CAM-B3LYP+SOC run on Cr2MgSrO8 (No. 119) finished: mean atomic volume = 13.5 Å3/atom
mBEEF run on Co2Ge3 (C2/c) (remark: doubtful: it includes the strain energy of another functional's geometry) finished: formation energy per atom = -0.13 eV atom⁻¹
r²SCAN run on ordered SnS0.5Se0.25Te0.25 (No. 160) finished: formation energy per atom = -0.35 eV atom⁻¹
PBEsol+DMFT run on GaVF3 (No. 221) finished: maximum PM-phase persistent d-shell moment = 2.949 Bohr magnetons, max. d-shell μ_inst = 2.990 Bohr magnetons
DD-r²SCANH run on C14H6Mn2O6 (No. 2), at 1.5 GPa finished: calculated energy band gap = 5.42 eV
PET-OMAD-S (machine-learned potential) run on Zn2Mg (No. 15), +1% biaxial strain parallel to (001) finished: mean atomic volume = 16.2 Å3/atom; vs lab value: unstrained Zn2Mg (P63/mmc): volume 16.23 Å³/atom (diffraction)
vdW-DF-cx run on Pd2LaBaP2 (No. 164), -3.6% biaxial strain parallel to (0001) finished: mean density of states in a window of roughly ±0.2 eV centred on E_F = 0.295 states/eV per atom
LAK run on ordered SnSe0.5Te0.5, ultrathin sheet, under an in-plane biaxial strain of +1% (remark: doubtful: it relaxed to a cell whose proportions differ from the given one's by over 8%) finished: electron affinity (EA) = 3.10 eV
AM05 run on In6NiCoPd4 (No. 139) finished: net spin moment = 0.07 μB/atom
r²SCAN run on Al4CuGdGe2 (No. 166) finished: formation energy per atom = -0.41 eV atom⁻¹
PET-OMat-S (machine-learned potential) run on Rh3Mn2Sb (No. 164) finished: mean atomic volume = 15.2 Å3/atom
r²SCAN+rVV10 run on MnGeS4 (No. 12) finished: bulk modulus B = 41 GPa
MACE-MPA-0 (machine-learned potential) run on IrTa (No. 63) finished: bulk modulus B = 272 GPa
HSE06 run on Li2CdSiTe4 (I-42m), -2.25% uniaxial strain along [001] finished: calculated energy band gap = 2.08 eV
HISS run on CrAl (Fd-3m), +1.5% biaxial strain in the (110) plane finished: calculated energy band gap = 0.42 eV
PBEsol run on PtDySb (No. 119) finished: mean density of states in a window of roughly ±0.4 eV centred on E_F = 1.769 states/eV per atom, largest on-site spin moment = 4.713 Bohr magnetons